| formula | symmetry | system | experiment | functional | remark | result |
|---|---|---|---|---|---|---|
| gallium indium oxide (GaInO₃) | P6₃/mmc, no. 194 | fixed ScInO₃ cell | unstrained GaInO3 (β-Ga2O3 type, C2/m): band gap 3.3 eV (approximate) | GW (G₀W₀@PBEsol) | - | calculated E_gap 1.46 eV |
| GaBNAs | P-6m2, no. 187 | under uniaxial strain of -1% in the [11-20] direction | - | PBE+D3(BJ) | - | cell volume per atom 15.8 Å³ per atom |
| wurtzite beryllium selenide | P6₃mc, no. 186 | - | BeSe (F-43m): electronic permittivity 6.1 | DFT (PBEsol) | - | softest optical mode frequency at q = 0 (negative if unstable) 94.91 cm⁻¹; direction-averaged optical dielectric constant 6.121 |
| strontium lead titanium oxide (Sr₂PbTi₃O₉) | P4/mmm, no. 123 | - | - | TPSS | - | CBM effective mass 0.61 m_0 |
| Ga3P2As | P3m1 | +4.5% shear strain between [11-20] and [0001] | - | DFT (PBEsol) | - | CBM effective mass 0.17 m_0 |
| MnCoPd2 | Pmmm | +2.4% biaxial strain in the (100) plane | - | DFT (PBE) | - | DOS near EF (about ±0.2 eV) 0.857 states/eV per atom; ⟨vF⟩ 3.097 10⁵ m/s; spin polarization near EF -64.51 %; largest local magnetic moment (spin contribution) 3.779 μB; E_strained − E_unstrained 14.29 meV per atom; mean in-plane stress σ∥ (positive = tensile) 6.571 GPa |
| Na2PtO2 | Immm | -2.4% biaxial strain in the (001) plane | - | TPSS | - | harmonic mean of the directional hole effective masses 2.286 m_0 |
| Fe2Pt2Ni3 | I4/mmm | - | - | DFT (PBE) | - | DOS near EF (about ±0.2 eV) 1.245 states/eV per atom; spin polarization near EF -66.61 %; largest local magnetic moment (spin contribution) 2.785 μB |
| Al-Pt compound AlPt₂ | I4/mmm, no. 139 | - | - | PBE+SOC | - | calculated E_gap 0.00 eV |
| MnWO4 | P2/c | no spin | MnWO4 (P2/c): a = 4.83, b = 5.76, c = 4.998 Å (300 K, neutron powder diffraction, on the paper's own axes); MnWO4 (huebnerite, P2/c): density 7.2 g/cm³ (mineral, from specific gravity) | DFT (PBEsol) | - | a-axis lattice constant 4.508 Å; unit-cell parameter b 5.482 Å; cell length c 4.743 Å; density 8.578 g/cc; mean distance to the closest neighbouring atom 1.903 Å |
| Rh₂Mn₂SbAs₃ | Pm, no. 6 | - | - | RPBE | - | net magnetic moment μ 0.00 μB per atom |
| tungsten molybdenum nitride (WMo₇N₈) | Cm, no. 8 | at p = 3 GPa | - | MACE-MPA-0 (machine-learned potential) | doubtful | cell volume per atom 9.9 Å³ per atom |
| titanium zirconium oxide (TiZrO₄) | Pmmn, no. 59 | fixed HfZrO₄ cell | - | DFT-LDA | doubtful | harmonic mean of the directional hole effective masses 1.485 m_0 |
| Al₅P₄As | R3m, no. 160 | - | - | PET-MAD-S 1.6+D3(BJ) (machine-learned potential) | without LO-TO splitting | highest phonon wavenumber at q = 0 (without LO–TO splitting) 486 cm⁻¹ |
| sodium lanthanum tin oxide (NaLaSn₂O₆) | Fm-3m, no. 225 | at p = 10 GPa | - | DFT-LDA | - | cell volume per atom 12.2 Å³ per atom |
| SiO₂ (silica) | Fddd, no. 70 | under uniaxial strain of +1% in the [100] direction | SiO2 (amorphous): electron mass 0.5 m_e (film, tunnelling effective mass, thermally grown thin oxide, Fowler-Nordheim tunnelling) | DFT (PBEsol) | - | CBM effective mass 0.52 m_0 |
| Ni₂GeSi | Pmm2, no. 25 | under uniaxial strain of +0.8% in the [100] direction | - | DFT (PBE) | - | DOS near EF (about ±0.2 eV) 0.321 states/eV per atom; ⟨vF⟩ 5.705 10⁵ m/s; E_strained − E_unstrained 0.103 meV per atom; uniaxial stress σ (positive in tension) 0.343 GPa |
| ReMoSSe₃ | P3m1, no. 156 | at p = 2 GPa | - | DFT-LDA | - | cell volume per atom 18.2 Å³ per atom |
| Ta-W-Pt compound Ta₃W₂Pt₅ | P4/mmm, no. 123 | (001)-plane biaxial strain: -2.25% | - | DFT (PBEsol) | - | calculated E_gap 0.00 eV |
| SrZrO₃ (strontium zirconate) | Cmcm, no. 63 | - | SrZrO3 (Pnma): formation enthalpy -422.6 kcal/mol (298 K) | DFT (PBE) | doubtful: it includes the strain energy of another functional's geometry | enthalpy of formation -3.29 eV atom⁻¹ |
| hcp lead | P6₃/mmc, no. 194 | - | bulk modulus 46.63 GPa (hcp, high-pressure phase, extrapolated to zero pressure, diamond anvil XRD) | DFT (PBEsol) | - | bulk modulus B0 46 GPa |
| hafnium titanium vanadium oxide (HfTiV₂O₈) | P2, no. 3 | (001)-plane biaxial strain: -0.8% | - | MACE-MPA-0 (machine-learned potential) | - | cell volume per atom 12.3 Å³ per atom |
| InS | I4/mcm | -2.25% uniaxial strain along [110] | unstrained InS (Pnnm): volume 23.29 Å³/atom (diffraction) | PET-MAD-S 1.6 (machine-learned potential) | - | cell volume per atom 25.3 Å³ per atom |
| InAlMgO4 | R3m | +3% shear strain between [11-20] and [0001] | - | DFT (PBE) | doubtful | harmonic mean of the directional hole effective masses 2.344 m_0 |
| Zn-Ag-Sn compound ZnAg₂Sn | Fm-3m, no. 225 | - | - | DFT (PBE) | without LO-TO splitting | highest phonon wavenumber at q = 0 (without LO–TO splitting) 112 cm⁻¹ |
| lanthanum palladium germanide (LaPd₂Ge₂) | I4/mmm, no. 139 | +6.75% shear deformation between [100] and [001] | unstrained LaPd2Ge2 (I4/mmm): band gap 0 eV (a metal, no gap) | MS2 | - | calculated E_gap 0.00 eV |
| Th₂N₂BrCl | P2₁/m, no. 11 | (001)-plane biaxial strain: -3% | - | r2SCAN meta-GGA | - | a-axis lattice constant 7.135 Å; unit-cell parameter b 3.972 Å; cell length c 8.360 Å; density 8.514 g/cc; mean distance to the closest neighbouring atom 2.610 Å; minimum first-shell distance around Br 3.263 Å |
| bismuth iron aluminum oxide (Bi₂FeAlO₆) | R3, no. 146 | - | - | BLYP | doubtful | harmonic mean of the directional hole effective masses 4.203 m_0 |
| Na2TaBiO6 | P4/mmm | - | - | MACE-MPA-0 (machine-learned potential) | - | GH 80.10 GPa; isotropic Young's modulus in the Voigt–Reuss–Hill (VRH) scheme 201.0 GPa; C11 312.1 GPa; C12 46.54 GPa; C13 44.09 GPa; C33 336.7 GPa |
| Al₃AsSb₂ | P3m1, no. 156 | (11-20)-plane biaxial strain: +3% | - | PET-MAD-S 1.6+D3(BJ) (machine-learned potential) | without LO-TO splitting | highest phonon wavenumber at q = 0 (without LO–TO splitting) 340 cm⁻¹ |
| TiKAsCl₂ | P-6m2, no. 187 | - | - | PET-OMat-S (machine-learned potential) | - | C44 16.52 GPa |
| strontium magnesium fluoride (SrMg₂F₆) | P-3m1, no. 164 | - | - | DFT (PBEsol) | - | softest optical mode frequency at q = 0 (negative if unstable) 32.09 cm⁻¹; direction-averaged optical dielectric constant 2.255; mean long-wavelength refractive index 1.502; refractive index difference ne − no 0.000 |